Computed values

formula, space group, case, method, remark, result, measured
Sc10Sb3As3, P-62m, "neutral Sc-on-As antisite, 32-atom cell", GGA-PBEsol, -, average DOS within approximately ±0.4 eV of the Fermi level 0.922 states/eV per atom, -
tetragonal YTi2Co2, No. 139, "Fe_Co, substituted fraction x = 1/10", LDA, -, average DOS within approximately ±0.4 eV of the Fermi level 0.894 states/eV per atom, -
trigonal Hf3Zr2TiN6, No. 164, "B_N (site 3 of 3), substituted fraction x = 1/24", HSE06, -, average DOS within approximately ±0.4 eV of the Fermi level 0.272 states/eV per atom, -
tetragonal MoPt9In2, No. 123, "Vac_Pt (q = 0) (site 3 of 4), supercell of 24 atoms", GGA-PBEsol, -, average DOS within approximately ±0.4 eV of the Fermi level 0.636 states/eV per atom, -
hexagonal ScRu6P4, No. 187, "H_i (q = 0), supercell of 33 atoms", r²SCAN, -, average DOS within approximately ±0.4 eV of the Fermi level 0.392 states/eV per atom, -
tetragonal SrLa2AlO, No. 123, -, MS-B86bl, -, average DOS within approximately ±0.4 eV of the Fermi level 0.496 states/eV per atom, -
L12 Ni3Ge, -, "Nb_Ni, substituted fraction x = 1/24", GAM, -, average DOS within approximately ±0.4 eV of the Fermi level 0.713 states/eV per atom, -
CuCrO4, C2/c, "neutral Cu vacancy, 36-atom cell", GGA-PBEsol, "doubtful: the average over energy may be far from the value at the Fermi level itself, and can even change the other way", average DOS within approximately ±0.4 eV of the Fermi level 0.253 states/eV per atom, -
cubic MgNi2, No. 227, "Mn_Ni, substituted fraction x = 1/16", AM05, -, average DOS within approximately ±0.4 eV of the Fermi level 0.866 states/eV per atom; DOS spin polarization near EF 1.69 %; max. atomic spin moment ms 2.771 μ_B, -
trigonal Pd6SiSb2, No. 157, "Pb_Sb, substituted fraction x = 1/12", rMS-RPBEl, -, average DOS within approximately ±0.4 eV of the Fermi level 0.324 states/eV per atom, -
tetragonal PdCu2In, No. 123, -, HSEsol, -, average DOS within approximately ±0.4 eV of the Fermi level 0.290 states/eV per atom, -
orthorhombic AuTlSb, No. 33, "Vac_Au (q = 0) (site 2 of 2), supercell of 24 atoms", GGA-PBEsol, -, average DOS within approximately ±0.4 eV of the Fermi level 0.362 states/eV per atom, -
rhombohedral RhCo2Al4, No. 166, "Al_i (q = 0), supercell of 28 atoms", r²SCAN, -, average DOS within approximately ±0.4 eV of the Fermi level 0.366 states/eV per atom, -
tetragonal Co3PtNi2Cu2Al8, No. 107, -, GAM, -, average DOS within approximately ±0.4 eV of the Fermi level 0.357 states/eV per atom; DOS spin polarization near EF 5.49 %; max. atomic spin moment ms 0.888 μ_B, -
cubic Ba4FeBi3O12, No. 229, -, GGA-PBEsol, doubtful, average DOS within approximately ±0.4 eV of the Fermi level 0.118 states/eV per atom; DOS spin polarization near EF 9.71 %, -
Gd2Co7-type Y2Ni7, -, -, r²SCAN+rVV10, -, average DOS within approximately ±0.4 eV of the Fermi level 0.849 states/eV per atom; DOS spin polarization near EF -35.98 %; max. atomic spin moment ms 0.474 μ_B, "ordered moment 0.06 μB (polycrystal, for Ni, 4 K, SQUID magnetisation at 50 kOe)"
cubic Ta6FeIr, No. 200, -, r²SCAN, -, average DOS within approximately ±0.4 eV of the Fermi level 0.558 states/eV per atom; G_VRH 119.5 GPa; polycrystalline Young's modulus (Hill) 308.2 GPa; C11 485.7 GPa; C12 123.1 GPa; C44 89.87 GPa, -
cubic YbCu4Cd, No. 216, -, r²SCAN, doubtful, average DOS within approximately ±0.4 eV of the Fermi level 1.889 states/eV per atom, -
monoclinic chromium tetraphosphide (CrP4), No. 15, -, PBEsol+SOC, -, average DOS within approximately ±0.4 eV of the Fermi level 0.310 states/eV per atom, -
tetragonal Ni4CuAl3, No. 123, "Vac_Cu (q = 0), supercell of 32 atoms", r²SCAN+rVV10, -, average DOS within approximately ±0.4 eV of the Fermi level 0.467 states/eV per atom, -
tetragonal Nb2Ru, No. 139, "N_i (q = 0), supercell of 27 atoms", HSE06, -, average DOS within approximately ±0.4 eV of the Fermi level 0.618 states/eV per atom, -
2H-tantalum diselenide, No. 194, "Sn_Ta, substituted fraction x = 1/8", HSE06+D3(BJ), doubtful: the cell's symmetry or starting geometry may have kept it from a lower structure, average DOS within approximately ±0.4 eV of the Fermi level 0.418 states/eV per atom, -
orthorhombic Hf2TaMoSi2, No. 26, -, optB88-vdW, -, average DOS within approximately ±0.4 eV of the Fermi level 0.309 states/eV per atom, -
monoclinic YZr5N6, No. 12, -, GGA-PBEsol, -, average DOS within approximately ±0.4 eV of the Fermi level 0.288 states/eV per atom; G_VRH 160.1 GPa; polycrystalline Young's modulus (Hill) 396.3 GPa; Poisson's ratio (Hill) 0.238; polycrystalline longitudinal sound velocity 8.050 km s⁻¹; isotropic aggregate VS 4.720 km s⁻¹, -
orthorhombic HfNb2B4, No. 71, "C_B (9-fold site), substituted fraction x = 1/20", mBEEF, -, average DOS within approximately ±0.4 eV of the Fermi level 0.192 states/eV per atom, -
Nb2RhCo2, P4/mbm, "neutral Co vacancy, 30-atom cell", HSE06, -, average DOS within approximately ±0.4 eV of the Fermi level 0.548 states/eV per atom, -
MnGa4, R-3m, "Cr substituting for Mn, 1 in 6", GGA-PBEsol, -, average DOS within approximately ±0.4 eV of the Fermi level 0.379 states/eV per atom; DOS spin polarization near EF 2.56 %; total magnetic moment per cell 0.665 μ_B; max. atomic spin moment ms 0.959 μ_B, -
Ca2Ir3RhP4, C222, "S substituting for P (site 1 of 3), 1 in 12", v2-sregTM, -, average DOS within approximately ±0.4 eV of the Fermi level 0.438 states/eV per atom, -
tetragonal Fe7Ga, No. 139, "Vac_Fe (q = 0) (site 3 of 3), supercell of 32 atoms", r²SCAN, -, average DOS within approximately ±0.4 eV of the Fermi level 0.592 states/eV per atom; DOS spin polarization near EF -44.87 %; total magnetic moment per cell 69.54 μ_B; max. atomic spin moment ms 2.839 μ_B, -
rhombohedral ZrInSeS, No. 160, -, GGA-PBEsol, -, average DOS within approximately ±0.4 eV of the Fermi level 0.423 states/eV per atom, -
monoclinic AgAu7CuSn2, No. 8, -, r²SCAN, -, average DOS within approximately ±0.4 eV of the Fermi level 0.305 states/eV per atom, -
tetragonal BaFeSi3, No. 107, -, HISS, -, average DOS within approximately ±0.4 eV of the Fermi level 0.321 states/eV per atom, -